Simulation summary

CdHgZnTe3 [P3m1] (-1.2% biaxial strain in the (0001) plane) was studied in Stillinger-Weber (force field), where its volume equals 31.4 Å³/atom.

Within rev-vdW-DF2, a sheet of WReS3Se (-3% uniaxial strain in its plane, at right angles to a shortest lattice vector) is found to have a density of states within about 0.2 eV of the Fermi level of 0.607 states/eV per atom.

ZrTi3Ge4Si4 [C2] was studied in PBE, where its density of states within about 0.4 eV of the Fermi level equals 0.370 states/eV per atom.

TaMoCo6 [P4/mmm] (at 10 GPa) was studied in PBEsol, where its volume equals 11.0 Å³/atom.

lanthanum diantimonide [Cmcm] (+0.5% isotropic strain within the (001) plane) was studied in PBEsol, where its volume equals 28.5 Å³/atom.

Cd₇HgS₈ [Cm] (+2% isotropic strain within the (010) plane) was studied in CHGNet 0.3.0+D3(BJ) (machine-learned potential), where its energy relative to the unstrained cell equals 2.418 meV/atom and its mean in-plane stress, positive in tension equals 0.750 GPa.

In₂GaAl₃P₃As₃ [Cm] was studied in r2SCAN, where its lattice constant a equals 7.000 Å, its lattice constant b equals 12.13 Å, its lattice constant c equals 6.980 Å, its density equals 4.148 g/cm³, its mean distance to the nearest neighbour equals 2.417 Å and its β of the conventional cell equals 109.5 °.

Within SevenNet-0 (machine-learned potential), quadruple perovskite calcium copper titanium oxide is found to have a volume of 10.4 Å³/atom. As measured, CaCu3Ti4O12 (Im-3) has a volume of 10.09 Å³/atom (diffraction).

Within LDA, HfSSe [P3m1] (+4.5% shear strain between [1-100] and [0001]) is found to have an energy relative to the unstrained cell of 2.078 meV/atom and a shear stress of 0.699 GPa.

Cs₄HfGeCl₁₂ [R3̄m] was studied in PBE, where its volume equals 33.3 Å³/atom.

LaTiAl₂O₆ [Imm2] was studied in r2SCAN, where its formation energy equals -3.33 eV/atom.

Within PBE, Tm₂NiAu₄In₄ [P4/mmm] is found to have a lattice constant a of 4.759 Å and a lattice constant c of 10.66 Å.

ScAl₃O₆ [R3] was studied in HSE03, where its calculated band gap equals 6.92 eV.

Within r2SCAN, CsBe₂BO₃F₂ [R32] is found to have a formation energy of -3.07 eV/atom.

Within PBEsol, FeCoO₂ [P3m1] (-1.5% strain applied along the [0001] axis) is found to have a magnetic moment of 1.73 μB/atom.

Mo₄O₅ [I4/m] was studied in LDA (remark: doubtful: the cell's symmetry or starting geometry may have kept it from a lower structure), where its density of states within about 0.2 eV of the Fermi level equals 0.677 states/eV per atom.